DFT results

* CuNi(OH)2F2 (P21): HSE06 calculated VBM–CBM gap 4.01 eV
* FeRhGe (Pnma, orthorhombic): PBE volume per atom 13.6 A^3/atom
* BaMg4GeSi2 (P4/mmm, tetragonal): r2SCAN bulk modulus B 55 GPa
* Rb3Sn2HO3 (P-3m1, trigonal), start: HSE06: derived from G0W0 from HSE06 E_g(G0W0) − E_g(HSE06) 1.19 eV
* K2NaCoCl6 (I4/m, tetragonal): HSE06 calculated VBM–CBM gap 3.19 eV
* Lu4MgCo2Cd2 (P2/m, monoclinic): r2SCAN largest site-resolved magnetic moment 1.23 Bohr magnetons, magnetic polarization J 0.09 T, modulus of the electron spin polarization P(E_F) 4 %, energy of the lowest non-ferromagnetic order relative to the ferromagnetic state 8 meV per magnetic atom
* Cu2VO3(PO4) (Cm, monoclinic): constrained RPA (on PBEsol's bands without spin) partially screened Coulomb interaction U of the frontier d bands (cRPA) 2.3 eV, cRPA U/W ratio of the frontier d bands 2.28, ion-to-ion electron-transfer cost over the orbitals' spread due to hopping 2.55
* PrZnH (P4/mmm, tetragonal): r2SCAN formation enthalpy -0.34 eV atom⁻¹
* Rb2K4S3 (Amm2, orthorhombic): r2SCAN+rVV10 volume per atom 30.9 A^3/atom
* Tl3NbS4 (I-43m, cubic): HSEsol formation enthalpy -0.69 eV atom⁻¹
* MgFeInS4 (P21/m, monoclinic): r2SCAN ρ 3.40 g cm⁻³, decomposition energy (negative if stable) 61 meV/atom, cohesive energy per atom 3.83 eV atom⁻¹
* LuHf2TaO8 (I-42m, tetragonal): r2SCAN volume per atom 11.4 A^3/atom
* Y2CuGeBi (P63/mmc, hexagonal): r2SCAN modulus of rigidity (G) 48 GPa, modulus of elasticity 120 GPa
* KVAs (P4/nmm, tetragonal): r2SCAN volume per atom 29.9 A^3/atom
* tetragonal NaBH4 (P42/nmc, tetragonal): r2SCAN bulk modulus B 23 GPa [observed: bulk modulus 22.2 GPa (tetragonal)]
* Mn2SiO4 (Cmcm, orthorhombic): r2SCAN volume per atom 13.7 A^3/atom [observed: Mn2SiO4 (Pnma): volume 11.61 Å³/atom (diffraction)]